Calculated properties

## GaBP2 in P3m1, +2% uniaxial strain along [0001]
revPBE results
strain energy per atom: 5.318 meV per atom
stress along the uniaxial loading direction (positive for tension): 5.140 GPa

## VCl3 in R-3, at 4 GPa
PBE+D3(BJ) results
average DOS within approximately ±0.2 eV of the Fermi level: 0.793 states/eV per atom
electron spin polarization in an energy window around E_F: 100 %
highest spin magnetic moment among all atomic sites: 1.816 μB

## NaNiVO4 in Cmcm
PET-OMat-S (machine-learned potential) results
shear modulus (VRH average): 40.10 GPa
polycrystalline Young's modulus (Hill): 104.8 GPa
Poisson's ratio ν_H in the Hill approximation: 0.307
polycrystalline longitudinal sound velocity: 6.127 km/s
aggregate shear-wave velocity V_S: 3.231 km/s
Debye characteristic temperature from elastic data: 467.9 K

## InGaN₂ in P3m1, +2.4% uniaxial strain along [0001], other dimensions held
PET-OMAD-S+D3(BJ) (machine-learned potential) results
lowest ω_opt(Γ) (< 0 if imaginary): 101.3 cm⁻¹

## rhombohedral arsenic, -2.4% uniaxial strain along [1-100]
PBEsol0 results
computed bandgap energy: 0.00 eV
experimental value: unstrained As (amorphous): band gap = 1.18 eV (300 K)

## 8H-zinc sulfide, +0.8% biaxial strain in the (0001) plane
DFT (LDA) results
directional harmonic mean hole mass ⟨1/m_h*⟩⁻¹: 0.389 m₀
experimental value: unstrained ZnS (wurtzite, P63mc): hole mass = 0.6 m_e

## Ni₄TiSnO₈ in F-43m
rigid-ion Morse (force field) results
remark: not the ground state
lowest ω_opt(Γ) (< 0 if imaginary): 144.3 cm⁻¹

## GaAs (gallium arsenide)
PBEsol+D3(BJ) results
mean atomic volume: 22.5 Å³ per atom
experimental value: volume = 22.59 Å³/atom (diffraction)

## LaIr₃ in R-3m, at 12 GPa
DFT-PBEsol results
mean atomic volume: 17.3 Å³ per atom

## Cu₃Se₂ in Cmm2, -3.6% biaxial strain in the (001) plane, other dimensions held
DFT-r2SCAN results
average nearest-neighbour interatomic distance: 2.382 angstrom
d_min(Cu–first shell): 2.361 angstrom
maximum distance from Cu to its first-shell neighbors: 2.546 angstrom

## wurtzite cadmium selenide, +1% uniaxial strain along [0001]
DFT-PBE results
remark: without LO-TO splitting
highest-frequency Γ mode without LO–TO splitting: 171 cm⁻¹

## CaAgScN2 in R3m
PET-MAD-S 1.6 (machine-learned potential) results
shear modulus (VRH average): 36.01 GPa
polycrystalline Young's modulus (Hill): 94.84 GPa
elastic tensor component C11: 173.0 GPa
elastic tensor component C12: 69.51 GPa
elastic tensor component C13: 59.18 GPa
elastic tensor component C33: 94.68 GPa

## InGaAl₂O₆ in Cm
SCAN results
remark: doubtful: it includes the strain energy of another functional's geometry
heat of formation: -2.63 eV per atom

## Sc₅AlN₆ in P31m
HSE03 results
computed lowest direct bandgap: 1.608 eV

## CrNbTe₄, atomically thin sheet, +2% biaxial strain in its plane
DFT-PBE results
average DOS within approximately ±0.2 eV of the Fermi level: 0.432 states/eV per atom
electron spin polarization in an energy window around E_F: -13.33 %
highest spin magnetic moment among all atomic sites: 2.740 μB
strain energy per atom: 5.109 meV per atom
average in-plane stress σ_2D (+ tensile, − compressive): 1.054 N/m

## WO2Cl2 in Pmc21, -3% uniaxial strain along [100], other dimensions held
DFT-PBEsol results
computed bandgap energy: 1.86 eV
experimental value: unstrained WO2Cl2 (Cc): band gap = 2.8 eV (UV-vis diffuse reflectance)

## TaSiC₂ in P3m1
DFT-PBEsol results
lattice constant a: 3.201 angstrom
c lattice constant: 10.94 angstrom
ρ_calc: 7.975 g/cm3
average nearest-neighbour interatomic distance: 1.965 angstrom
d_min(C–first shell): 1.915 angstrom
maximum distance from C to its first-shell neighbors: 2.159 angstrom

## MgZnO2 in R3m, +2.4% biaxial strain in the (0001) plane
DFT-r2SCAN results
electron effective mass m*: 0.27 m₀

## HfZr₃O₈ in Amm2
DFT-PBEsol results
electron effective mass m*: 0.79 m₀

## Ba₃P₆N₈O₆ in P-3, +4.5% shear strain between [1-100] and [11-20]
DFT-PBEsol results
strain energy per atom: 6.213 meV per atom
σ_shear: 3.408 GPa

## Co₂Ni₃Si₁₀ in Immm, +2.4% uniaxial strain along [010], other dimensions held
DFT-PBEsol results
remark: doubtful
strain energy per atom: 5.569 meV per atom

## WTa₃O₈ in Cmmm
DFT-PBEsol results
remark: doubtful: it includes the strain energy of another functional's geometry
heat of formation: -2.46 eV per atom

## AuIn₂ in Fm-3m
DFT-r2SCAN results
elastic tensor component C44: 25.15 GPa
Poisson's ratio ν_H in the Hill approximation: 0.355
polycrystalline longitudinal sound velocity: 3.138 km/s
aggregate shear-wave velocity V_S: 1.488 km/s
Debye characteristic temperature from elastic data: 173.6 K
experimental value: Debye temperature = 187 K (CaF2 type, calorimetric, from 1.4-4.2 K heat capacity, low-temperature calorimetry)

## HgCd₃S₂Se₂ in P3m1
SevenNet-l3i5+D3(BJ) (machine-learned potential) results
mean atomic volume: 27.2 Å³ per atom